Computed values

1. Ge8S3Se4Te (Pm), Al substituting for Ge (site 5 of 8), 1 in 16: HSE06 computed largest energy gap near the Fermi level 0.635 eV, computed electronic gap between occupied and empty levels 0.000 eV
2. Sr2GeO4 (P21/c): MN12-SX computed largest energy gap near the Fermi level 5.509 eV, computed electronic gap between occupied and empty levels 5.509 eV
3. Sn$_5$Cd$_4$GeO$_{16}$ (P-1), neutral Sn self-interstitial (Sn$_{\mathrm{i}}$), 26 atoms/cell: PBEsol computed largest energy gap near the Fermi level 0.396 eV, computed electronic gap between occupied and empty levels 0.396 eV
4. Sn$_4$ZrS$_7$Se$_3$ (P3m1), neutral S self-interstitial (S$_{\mathrm{i}}$), 45 atoms/cell: r²SCAN0 computed largest energy gap near the Fermi level 2.112 eV, computed electronic gap between occupied and empty levels 2.112 eV
5. Ni$_2$AgAsO$_6$ (R3), Zn-on-Ag substitution (Zn$_{\mathrm{Ag}}$), 1 in every 4 substituted: B3LYP (remark: doubtful) computed largest energy gap near the Fermi level 0.565 eV, computed electronic gap between occupied and empty levels 0.565 eV
6. Ga$_3$N$_2$P (I-4m2), neutral Ga vacancy defect (Vac$_{\mathrm{Ga}}$) (next to 4 N), 30 atoms/cell: r2SCAN computed largest energy gap near the Fermi level 0.575 eV, computed electronic gap between occupied and empty levels 0.000 eV
7. SnCsF$_2$Br (Cm), neutral Sn vacancy defect (Vac$_{\mathrm{Sn}}$), 35 atoms/cell: HSE06 computed largest energy gap near the Fermi level 3.605 eV, computed electronic gap between occupied and empty levels 3.605 eV
8. Ag2SO3 (P21/c), Ga substituting for S, 1 in 8: DSH (remark: doubtful) computed largest energy gap near the Fermi level 1.704 eV [experiment: undoped Ag2SO3 (P21/c): optical gap 3.31 eV (powder, UV-vis diffuse reflectance)]
9. Pb$_7$S$_3$Se$_4$ (C2/m), As-on-S substitution (As$_{\mathrm{S}}$) (site 2 of 2), 1 in every 9 substituted: HSE06 computed largest energy gap near the Fermi level 0.613 eV, computed electronic gap between occupied and empty levels 0.000 eV
10. TlAsSe3 (P2_1), neutral Se vacancy (site 2 of 3), 40-atom supercell: HSEsol computed largest energy gap near the Fermi level 1.413 eV, computed electronic gap between occupied and empty levels 1.413 eV
11. Li2PdBr6 (P-31m), neutral Li vacancy, 27-atom cell: HISS computed largest energy gap near the Fermi level 1.712 eV, M$_{tot}$ per cell 1 μB, largest local magnetic moment (spin contribution) 0.134 μB
12. Pb$_2$ScNaO$_6$ (R3), neutral Sc self-interstitial (Sc$_{\mathrm{i}}$), 30 atoms/cell: HSE06 computed largest energy gap near the Fermi level 1.200 eV, computed electronic gap between occupied and empty levels 0.000 eV
13. WSSe (Pmma): GFN1-xTB (tight binding) (remark: doubtful: it relaxed to a cell whose proportions differ from the given one's by over 8%) computed largest energy gap near the Fermi level 1.445 eV, computed electronic gap between occupied and empty levels 1.445 eV [experiment: WSSe (P3m1): optical gap 1.9 eV (film, 1 layer, 0 K, photoluminescence)]
14. Fe$_2$Te$_3$Se (Pm), Ru-on-Fe substitution (Ru$_{\mathrm{Fe}}$) (next to 2 Se and 4 Te), 1 in every 8 substituted: HSE06 computed largest energy gap near the Fermi level 1.241 eV, computed electronic gap between occupied and empty levels 1.241 eV
15. Rb2ReBr6 (Fm-3m): TASK (remark: not the ground state) computed largest energy gap near the Fermi level 2.428 eV, computed electronic gap between occupied and empty levels 2.428 eV
16. Ba4PtO6 (R-3c), neutral Ba interstitial, 44-atom cell: DD-r²SCANH computed largest energy gap near the Fermi level 3.301 eV, computed electronic gap between occupied and empty levels 3.301 eV, M$_{tot}$ per cell 2 μB, largest local magnetic moment (spin contribution) 0.511 μB
17. GaIn$_5$P$_5$As (Cm), Te-on-P substitution (Te$_{\mathrm{P}}$) (site 5 of 5), 1 in every 15 substituted: r2SCAN computed largest energy gap near the Fermi level 0.803 eV, computed electronic gap between occupied and empty levels 0.000 eV
18. BaCu2O4 (I41/a), Cl substituting for O, 1 in 16: PBEsol computed largest energy gap near the Fermi level 0.335 eV, computed electronic gap between occupied and empty levels 0.040 eV
19. Ge$_3$Si (C2), Ga-on-Si substitution (Ga$_{\mathrm{Si}}$) (next to 3 Ge and 1 Si), 1 in every 6 substituted: GFN1-xTB (tight binding) computed largest energy gap near the Fermi level 0.280 eV, computed electronic gap between occupied and empty levels 0.000 eV
20. Mg3MnO4 (Cmmm), neutral Mg vacancy (site 2 of 2), 32-atom cell: r2SCAN computed largest energy gap near the Fermi level 1.197 eV, computed electronic gap between occupied and empty levels 0.607 eV
21. InGa2AlP4 (P3m1), neutral Al vacancy, 32-atom cell: PBEsol (remark: doubtful: the moment doesn't fit the electron count, so bands are partly filled on this k-mesh) computed largest energy gap near the Fermi level 0.782 eV, computed electronic gap between occupied and empty levels 0.000 eV
22. AuAg$_3$S$_2$ (C2/c): PBEsol0 computed largest energy gap near the Fermi level 2.158 eV, computed electronic gap between occupied and empty levels 2.158 eV
23. AlB$_2$PAs$_2$ (Imm2), neutral As vacancy defect (Vac$_{\mathrm{As}}$), 30 atoms/cell: PBE0 (remark: doubtful: the run may have ended in a false, metastable or unconverged electronic or spin state) computed largest energy gap near the Fermi level 0.704 eV, computed electronic gap between occupied and empty levels 0.000 eV
24. CaB$_2$S$_4$ (Cc): r2SCAN computed largest energy gap near the Fermi level 2.903 eV, computed electronic gap between occupied and empty levels 2.903 eV
25. Rh$_2$BaF$_{12}$ (P-1): PBE0-1/3 (remark: doubtful) computed largest energy gap near the Fermi level 3.819 eV
26. Ruddlesden–Popper Ti$_2$Sr$_3$O$_7$, Ba-on-Sr substitution (Ba$_{\mathrm{Sr}}$) (12-fold site), 1 in every 6 substituted: PBEsol computed largest energy gap near the Fermi level 1.870 eV, computed electronic gap between occupied and empty levels 1.870 eV [experiment: undoped Ti2Sr3O7 (I4/mmm): optical gap 3.22 eV (taken as an indirect gap, at an unstated temperature, by photocurrent spectroscopy)]
27. baddeleyite-type titania: HSE06 computed largest energy gap near the Fermi level 3.839 eV, computed electronic gap between occupied and empty levels 3.839 eV [experiment: TiO2 (phase not stated): band gap 3.2 eV (pure)]
28. potassium metaborate (R-3c), Sn-on-B substitution (Sn$_{\mathrm{B}}$), 1 in every 12 substituted: DD-r²SCANH (remark: doubtful) computed largest energy gap near the Fermi level 4.617 eV
29. tricalcium tungstate (R-3), Br-on-O substitution (Br$_{\mathrm{O}}$) (site 2 of 2), 1 in every 24 substituted: HSE06 computed largest energy gap near the Fermi level 3.469 eV, computed electronic gap between occupied and empty levels 1.333 eV, M$_{tot}$ per cell 1 μB, largest local magnetic moment (spin contribution) 0.480 μB [experiment: undoped Ca3WO6 (P21/c): band gap 3.6 eV (powder, diffuse reflectance)]
30. Ag$_2$BeI$_4$ (I-42m), Br-on-I substitution (Br$_{\mathrm{I}}$), 25% Br doping: HSE06 computed largest energy gap near the Fermi level 3.566 eV, computed electronic gap between occupied and empty levels 3.566 eV
31. AgNCO (P2$_1$/m): HSE06 computed largest energy gap near the Fermi level 4.329 eV, computed electronic gap between occupied and empty levels 4.329 eV
32. silicon monoarsenide, neutral Si vacancy defect (Vac$_{\mathrm{Si}}$) (site 3 of 3) in a sheet, 36 atoms/cell: LDA computed largest energy gap near the Fermi level 0.661 eV, computed electronic gap between occupied and empty levels 0.496 eV